Calculated properties

Experiment gives GaAl2N3 (alloy, P63mc) a band gap of 4.87 eV (film, optical transmittance and reflectance). PBE+D3 gives GaAl2N3 [Cm] (Cm order with 50% unlike pairs) a computed smallest direct gap of 3.243 eV.

DFT-PBE predicts that C5HfN8 [I-4] has a computed smallest direct gap of 1.523 eV.

DFT-PBE predicts that Al2B3N5 [Cm, #8] (-4.5% biaxial strain in the (001) plane) has a computed smallest direct gap of 2.698 eV.

DFT-HSE06 predicts that Sc3InN4 [Cmmm, #65] has a computed smallest direct gap of 1.858 eV.

HSE06+D3(BJ)-ATM predicts that HfSTe [R3m, #160] has a computed smallest direct gap of 1.371 eV.

DFT-PBE predicts that YScAl2O6 [I-42m, #121] has a computed smallest direct gap of 3.024 eV.

HSE06@PBE gives SnGeS3Se [P1, #1] (+1.5% biaxial strain in the (001) plane) a computed smallest direct gap of 2.905 eV.

HSE06@PBE predicts that HfSn2SiO8 [Cmmm] (+1.5% biaxial strain in the (001) plane) has a computed smallest direct gap of 3.882 eV.

PBE0 predicts that Hg4SSe2Te [P3m1, #156] (on the lattice of Cd4SSe2Te) (remark: doubtful: the k-mesh, or the interpolation on it, may be too coarse) has a computed smallest direct gap of 0.709 eV.

PBE+D3(BJ) predicts that B1 barium monotelluride has a computed smallest direct gap of 1.886 eV.

DFT-PBE gives Zn2SSe [P-4m2, #115] a computed smallest direct gap of 1.482 eV.

TPSS predicts that AlSc2N3 [Immm, #71] (at 6 GPa) has a computed smallest direct gap of 1.686 eV.

Experimentally, unstrained GaN (2H, P63mc) has a band gap of 3.44 eV (direct). GW (G0W0 from PBE) gives wurtzite gallium mononitride [P6_3mc, #186] (+4.5% biaxial strain in the (0001) plane) a computed smallest direct gap of 1.771 eV.

Measurements on AlSb (F-43m) find a smallest direct gap of 2.32 eV. GW (G0W0 from PBE) predicts that wurtzite aluminium antimonide has a computed smallest direct gap of 1.583 eV.

DFT (LDA) predicts that a free-standing 2D crystal of WMoSe4 has a computed smallest direct gap of 1.544 eV.

Experiment gives unstrained SnO2 (tetragonal, P42/mnm) a band gap of 3.6 eV. DFT-PBEsol gives anatase-type tin(IV) oxide [I4_1/amd, #141] (on the lattice of ZrO2) a computed smallest direct gap of 1.437 eV.

When InGaO3 (β-Ga2O3 type, C2/m) is measured, the band gap is 3.3 eV (approximate). DFT-r2SCAN gives InGaO3 [R3c, #161] a computed smallest direct gap of 2.507 eV.

DFT (LDA) gives a free-standing 2D crystal of GeTaVS6 (on the lattice of SnTaVS6) a computed smallest direct gap of 0.393 eV.

HSE06@PBE gives AlBN2 [P3m1, #156] a computed smallest direct gap of 6.513 eV.

SCAN predicts that SnGeSi2O8 [Pmmm, #47] has a computed smallest direct gap of 2.954 eV.

PBE0@PBE gives Y2InGaO6 [P-6m2, #187] (+1% biaxial strain in the (10-10) plane) a computed smallest direct gap of 4.853 eV.

PBEsol+D3 gives In3AlP3As [P3m1, #156] (+1.5% uniaxial strain along [0001]) a computed smallest direct gap of 0.378 eV.

B3LYP gives Ba3HfTi2O9 [Cmm2] a computed smallest direct gap of 4.298 eV.

Experiment gives CaF2 (Fm-3m) a smallest direct gap of 12.1 eV (far-UV reflectance). DFT-r2SCAN gives cotunnite-type calcium difluoride a computed smallest direct gap of 8.800 eV.

DFT-PBEsol gives CaAl2ZrO6 [R32, #155] a computed smallest direct gap of 3.722 eV.

HSE06@PBE gives GeSiO4 [C2/m, #12] (on the lattice of HfSiO4) a computed smallest direct gap of 2.013 eV.

HSE06@PBE gives B2NP [P-6m2, #187] a computed smallest direct gap of 0.804 eV.

HSE06@PBE predicts that lithium zinc phosphide [F-43m, #216] has a computed smallest direct gap of 2.671 eV.

HSE06@PBE gives MgAg2SiS4 [I-4, #82] (+4.5% biaxial strain in the (001) plane, other dimensions held) a computed smallest direct gap of 2.861 eV.

HSE06@PBE gives LaY2LuO6 [Pm] (+2.25% shear strain between [001] and [010]) a computed smallest direct gap of 5.953 eV.

DFT-HSE06 predicts that MgCdCu4Si2Se8 [Pm, #6] (+2% biaxial strain in the (001) plane) has a computed smallest direct gap of 1.720 eV.

GW (G0W0 from PBE) gives Na3SbSeS3 [R3m, #160] a computed smallest direct gap of 3.238 eV.